Calculations on LuVGe in I4/mmm with PBEsol yield a ΔHf of -0.56 eV per atom.

With r²SCAN+rVV10, we obtain for the (010) facet of cadmium(II) telluride in Pnma an E_surf of 0.28 J/m^2.

Calculations on Mn3Zn2Ge5 in Cmmm with r2SCAN yield a magnetic moment of 0.01 μB per atom.

With r²SCAN+rVV10, we obtain for Mg2WSe4 in Cm a magnetic moment of 0.00 μB per atom.

Calculations on rock-salt ThC in Fm-3m with r2SCAN yield a G-modulus of 78 GPa and an elastic modulus of 196 GPa.

Calculations on AgAuIn2Te4 in P-42m with r²SCAN+rVV10 yield a magnetic moment of 0.00 μB per atom.

With r2SCAN, we obtain for the (311) facet of Si7C in P-43m an E_surf of 1.31 J/m^2.

Calculations on CoMnO2(BO3) in P2_1/c with r²SCAN+U yield a magnetic moment of 0.38 μB per atom.

With r2SCAN, we obtain for Ca5Zr3Ge7TeO28 in Pm (spin-paired calculation) a crystallographic density Dx of 5.38 g cm⁻³ and an atomization energy per atom of 5.65 eV per atom.

Calculations on ScAgSn in P4/nmm (no spin) with r2SCAN yield an atomic volume of 21.6 A^3/atom. Experimentally, ScAgSn (P-62m) has a volume of 20.94 Å³/atom (293 K, diffraction).

With r2SCAN, we obtain for ScPt4Al in P4/mmm an atomic volume of 15.3 A^3/atom.

Calculations on Ni2Pd2Au in I4/mmm with r2SCAN yield a magnetic moment of 0.40 μB per atom.